Calculated properties

orthorhombic Mo3NbCN2 (Imm2) by PBEsol => volume 11.1 Å^3/atom
triclinic TeSe3O (P1) by HSE06 => me* 0.87 m_e
rhombohedral Mg2Hg3Zn2S7 (R3m) by r²SCAN => reciprocal of the direction-averaged inverse hole effective mass 0.418 m_e
triclinic Co2AlInO8 (P-1) by PET-OMat-S (machine-learned potential) => compression modulus 165 GPa
tetragonal CsKH2Cl4 (I422), at the lattice parameters of CsKH2Br4 by HSE06 => me* 0.48 m_e
tetragonal TaW6Ru (P4/mmm) by PBEsol (remark: without LO-TO splitting) => maximum zone-center phonon frequency (no LO-TO splitting) 221 cm-1
hexagonal Zr3Pd2PtIn3 (P-62m), at the lattice parameters of Ti3Pd2PtIn3 by r²SCAN (remark: doubtful) => density of states N(E) averaged over approximately EF ± 0.2 eV 0.620 states/eV per atom
ZrMoSn2S8 (C2/m), +2.4% uniaxial strain along [100], other dimensions held by AM05 => density of states N(E) averaged over approximately EF ± 0.4 eV 0.476 states/eV per atom
hexagonal MoVS2Se2 (P-6m2) by rev-vdW-DF2 => volume 18.7 Å^3/atom
triclinic Sr2Pb4O4BrCl3 (P1), -3% equibiaxial strain in (001), other strain components zero by HSE06 => calculated smallest valence-to-conduction band gap at the same k-point 3.296 eV
Al2V3Mo2 (C2/m), on the lattice of Hf2V3Mo2 by HSE12s (remark: doubtful: a control may not isolate what it is meant to, or may not be quite as described) => density of states N(E) averaged over approximately EF ± 0.2 eV 0.596 states/eV per atom
zinc-blende cadmium selenide, +2.4% isotropic strain within the (110) plane by mBEEF => me* 0.11 m_e; vs measured: CdSe (F-43m): electron mass = 0.119 m_e (film, doped, 10.5 nm, 4.2 K, cyclotron resonance)
monoclinic Al2Se3S2 (Cm), +2% axial strain in the [010] direction by MGGAC => me* 0.73 m_e
trigonal cobalt metaphosphate (P-31m), at the lattice parameters of CoAs2O6 by PBEsol+DMFT => largest paramagnetic-state d-shell local moment at long times 2.949 μ_B, largest instantaneous d-shell magnetic moment 2.959 μ_B
monoclinic perfluoropentacene (C2/m) by PET-OMAD-S+D3(BJ) (machine-learned potential) (remark: without LO-TO splitting) => maximum zone-center phonon frequency (no LO-TO splitting) 2240 cm-1
tetragonal FeCu3Ni3 (I4mm) by EAM (force field) => frequency of the lowest Γ-point optical mode (negative values denote imaginary frequencies) 81.79 cm-1
CuAl2-type Ta2Ni (I4/mcm) by rVV10 => density of states N(E) averaged over approximately EF ± 0.2 eV 1.016 states/eV per atom
La2PtAuGa4Al8 (I4/mmm) by PET-OMat-S (machine-learned potential) => volume 19.6 Å^3/atom
hexagonal TaWIr6 (P-6m2) by OFR2 => density of states N(E) averaged over approximately EF ± 0.2 eV 0.469 states/eV per atom
Cd2ScBiO6 (R3) by GW (G0W0 from r2SCAN) => calculated energy gap 2.69 eV
orthorhombic Mo2WPt6Cu3 (Cmmm), -1% isotropic strain within the (001) plane by PBEsol => calculated energy gap 0.00 eV
rhombohedral Mg3GeZn3O7 (R3m) by SevenNet-0 (machine-learned potential) => volume 12.8 Å^3/atom
tetragonal YbFCl (P4/nmm), under 12 GPa by PBEsol => optical absorption threshold at 10 per micron 7.488 eV, reflectivity R(λ = 589 nm) 10.60 %, index of refraction n for 589 nm light 1.965, imaginary refractive index (589 nm) 0.000, index of refraction n for 193 nm light 2.354, imaginary refractive index (193 nm) 0.015
monoclinic Ca2CuF8 (C2/m), +3% isotropic strain within the (010) plane by LC-ωPBE => magnetic moment 0.09 Bohr magnetons per atom